Calculated properties

We ran revTPSS on VMoIr<sub>6</sub> [Fm-3m] and found that its N(E) within ~0.4 eV of E<sub>F</sub> is 0.763 states/eV per atom.
We ran PBEsol+SOC on Sr<sub>2</sub>CoCu [R3m] and found that its N(E) within ~0.2 eV of E<sub>F</sub> is 0.807 states/eV per atom, its largest on-site spin moment is 0.337 μ_B and its largest absolute orbital contribution to an atom's magnetic moment is 0.052 μ_B.
We ran DFT-r2SCAN on Ti3Nb3Ir2 [R32] and found that its formation enthalpy is -0.59 eV per atom.
We ran PET-OMAD-S (machine-learned potential) on Ti<sub>2</sub>TaW<sub>5</sub> [C2/m] (biaxial ε<sub>∥</sub> = +1.5%, (001) plane) and found that its lowest optical phonon frequency at Γ (imaginary shown as negative) is 117.4 1/cm.
When SrCaSb [I4/mmm] (at 8 GPa) is calculated with vdW-DF-C09, the volume per atom is 28.3 Å3/atom.
When wurtzite-stannite Ag<sub>2</sub>ZnSiS<sub>4</sub> is calculated with PBEsol+D3, the m<sub>e</sub>* is 0.21 m₀.
When TiRhCu<sub>4</sub> [F-43m] is calculated with DFT (LDA), the N(E) within ~0.2 eV of E<sub>F</sub> is 0.720 states/eV per atom.
As measured, unstrained Si (Fd-3m) has a volume of 20.02 Å³/atom (298 K, diffraction). We ran DFT-HSE06 on hexagonal diamond Si (biaxial ε<sub>∥</sub> = +2%, (11-20) plane) and found that its volume per atom is 20.7 Å3/atom.
When LaIn<sub>2</sub>BiTe<sub>4</sub> [P2/m] is calculated with r2SCAN+SOC, the formation enthalpy is -0.72 eV per atom.
When Al<sub>3</sub>PAs<sub>2</sub> [P3m1] (biaxial ε<sub>∥</sub> = +0.8%, (0001) plane) is calculated with DFT (LDA), the volume per atom is 21.8 Å3/atom.
Measurements on GeO2 (rutile, P42/mnm) find a band gap of 4.6 eV. When GeO<sub>2</sub> [I4/m] is calculated with DD-r2SCANH, the theoretical minimum vertical band gap is 6.675 eV.
We ran DFT-HSE06 on CsSnCl<sub>2</sub>Br [Cm] and found that its formation enthalpy is -1.44 eV per atom.
We ran AM05 on ScRhCuSi<sub>2</sub> [F222] and found that its volume per atom is 14.7 Å3/atom.
We ran DFT-r2SCAN on In<sub>3</sub>AuSb<sub>4</sub> [I-42m] and found that its theoretical E<sub>gap</sub> is 0.00 eV.
When LaHf<sub>2</sub>Ga<sub>2</sub> [I4/mmm] is calculated with PET-OMat-S (machine-learned potential), the shear modulus (VRH average) is 27.23 GPa, the E<sub>VRH</sub> is 72.91 GPa, the C11 is 95.97 GPa, the C12 is 54.68 GPa, the C13 is 66.59 GPa and the C33 is 123.2 GPa.
When BaSrSb2O4Cl2 [Amm2] is calculated with optB86b-vdW, the volume per atom is 19.7 Å3/atom.